DFT results

Task: estimate the MS-B86bl result for a neutral Zr-on-Hf antisite defect in rhombohedral HfZrCS (R3m, rhombohedral) (vs. pure elements, 28 atoms/cell) (remark: doubtful: it includes the strain energy of another functional's geometry).
Answer: defect formation energy -0.06 eV

Q: What does GAM give for S substituting for Se in Cu2HgSnSeTe3 (Cm) (1 in 4) (remark: doubtful: it includes the strain energy of another functional's geometry)?
A: The ΔE_sub is 0.06 eV.

Task: estimate the PBEsol result for the (001) surface of beta-CsBiS2 (P21/c) (7.2 Å film).
Answer: surface energy σ 0.24 J m-2

Q: What does HSE06 give for Ag substituting for Pt (site 1 of 2) in Ti3Pt2NiSi3 (P3m1) (1 in 8)?
A: The calculated maximum bandgap in the neighbourhood of the Fermi energy is 1.115 eV and the calculated highest occupied to lowest unoccupied eigenvalue gap is 0.000 eV.

Task: estimate the MACE-MPA-0 (machine-learned potential) result for tetragonal CaRhPtGa2 (P4/nmm, tetragonal).
Answer: compression modulus 85 GPa

Task: estimate the r2SCAN+D3(BJ) result for a sheet of BiSbSeTe2 (R-3m) (1 layer) (remark: doubtful).
Answer: CBM depth below vacuum 4.31 eV

Task: estimate the vdW-DF result for an orthorhombic ordered MgS0.2Se0.8(010) slab (Immm, orthorhombic) (8.1 Å thick).
Answer: valence band maximum below the vacuum level 5.18 eV

Task: estimate the r²SCAN result for rhombohedral Ga7P6As (R3, rhombohedral).
Answer: lattice parameter a 10.25 Å and unit-cell parameter c 9.494 Å

Task: estimate the PBEsol result for monoclinic GdScO3 (P2_1/m, monoclinic).
Answer: shortest interatomic distance d_min 1.991 Å

Task: estimate the PBEsol result for monoclinic Ca2ZrSnP2N2 (P2/m, monoclinic).
Answer: E_form -0.66 eV/atom

Q: What does HSE06@PBE give for cubic BAs (F-43m)?
A: The calculated direct band gap is 4.090 eV.
Experiment gives BAs (F-43m) a smallest direct gap of 4.12 eV (zinc blende, 300 K, spectroscopic ellipsometry).

Q: What does PBEsol give for In substituting for Sc (site 1 of 3) in Y3Sc5S8 (R-3m) (1 in 10)?
A: The ΔE_sub is 3.20 eV.

Task: estimate the r²SCAN result for the (101) surface of FeIr4Zn (P4/mmm) (10.5 Å film) (remark: not the ground state).
Answer: average DOS within approximately ±0.2 eV of the Fermi level 0.894 states/eV per atom, DOS spin polarization near E_F -3.45 % and highest spin moment of any atom 3.310 μB

Task: estimate the LDA result for an orthorhombic Hf2PdSi2(100) slab (Immm, orthorhombic) (5.7 Å thick) (remark: doubtful: it includes the strain energy of another functional's geometry).
Answer: surface energy σ 2.55 J m-2

Q: What does PBEsol give for a cubic Zr(110) slab (Fm-3m, cubic) (14.2 Å thick)?
A: The calculated bandgap energy is 0.00 eV.
In the lab, bulk Zr (hexagonal, P63/mmc) shows a band gap of 0 eV (a metal, no gap).

Q: What does PBEsol give for a cubic Ta3Ru(110) slab (Fm-3m, cubic) (9.0 Å thick)?
A: The average DOS within approximately ±0.2 eV of the Fermi level is 0.983 states/eV per atom.

Task: estimate the PBEsol result for Ag substituting for Fe in tetragonal Fe2B (I4/mcm) (1 in 16).
Answer: average DOS within approximately ±0.4 eV of the Fermi level 0.827 states/eV per atom, DOS spin polarization near E_F -14.51 %, total spin moment m_s of the cell 25.64 μB and highest spin moment of any atom 1.915 μB

Q: What does HSE06 give for a rhombohedral ordered ZnS0.25Se0.5Te0.25(11-20) slab (R3m, rhombohedral) (8.0 Å thick)?
A: The surface energy σ is 0.27 J m-2.

Q: What does r²SCAN give for a neutral Al vacancy defect (next to 6 Ni) in trigonal Hf2Ni3CuAl2 (P3m1, trigonal) (cell size N_atoms = 32)?
A: The average DOS within approximately ±0.4 eV of the Fermi level is 0.517 states/eV per atom.

Q: What does PBEsol give for monoclinic V2CuGa (P2_1/m, monoclinic)?
A: The E_form is -0.12 eV/atom.

Q: What does HISS give for a rhombohedral La2FePdO6(11-20) slab (R-3, rhombohedral) (8.5 Å thick) (remark: not the ground state)?
A: The highest spin moment of any atom is 3.637 μB.

Task: estimate the r2SCAN+SOC result for hexagonal UPt2Sn (P6_3/mmc, hexagonal).
Answer: average DOS within approximately ±0.2 eV of the Fermi level 1.092 states/eV per atom, highest spin moment of any atom 1.594 μB and maximum absolute site-resolved orbital moment m_orb 1.312 μB

Task: estimate the r²SCAN result for tetragonal AgZnPO4 (I-4, tetragonal).
Answer: lattice parameter a 5.141 Å and unit-cell parameter c 7.513 Å

Q: What does r²SCAN give for P substituting for C (site 1 of 3) in Nb6C3N (R3) (1 in 12)?
A: The lattice parameter a is 5.466 Å, the unit-cell parameter c is 15.24 Å, the average bond length at the dopant site (6 nearest neighbors) is 2.382 Å and the ΔV/V (per-atom volumes) is 2.183 %.

Q: What does LDA give for a tetragonal In2SnSe(110) slab (I-42d, tetragonal) (9.0 Å thick)?
A: The valence band maximum below the vacuum level is 4.72 eV.

Q: What does r²SCAN give for Ir substituting for Pt (next to 4 Pt and 8 W) in orthorhombic WPt (Amm2, orthorhombic) (1/18 substitution)?
A: The average DOS within approximately ±0.4 eV of the Fermi level is 0.551 states/eV per atom.

Task: estimate the r²SCAN result for Fe substituting for Li (3-fold site) in Li2O (Pnma) (1 in 16).
Answer: total spin moment m_s of the cell 3 μB and highest spin moment of any atom 2.789 μB

Task: estimate the r²SCAN result for C substituting for Se in cubic CdSe (F-43m, cubic) (1/16 substitution).
Answer: total spin moment m_s of the cell 2 μB

Task: estimate the HSE06 result for Si substituting for Sn in tetragonal ZrPt6Sn (P4/mmm, tetragonal) (1/4 substitution).
Answer: ΔE_sub 0.54 eV

Task: estimate the MS-PBEl result for a neutral Hf vacancy (next to 3 Se and 3 Te) in a sheet of Hf2TiSe4Te2 (27-atom cell, from the pure elements) (remark: doubtful: it includes the strain energy of another functional's geometry).
Answer: defect formation energy 4.81 eV

Q: What does PET-OMat-S (machine-learned potential) give for monoclinic In3P2As (Pm, monoclinic)?
A: The E_form is -0.23 eV/atom.

Task: estimate the HISS result for an orthorhombic MgTi4N5(001) slab (Immm, orthorhombic) (22.4 Å thick).
Answer: calculated bandgap energy 0.00 eV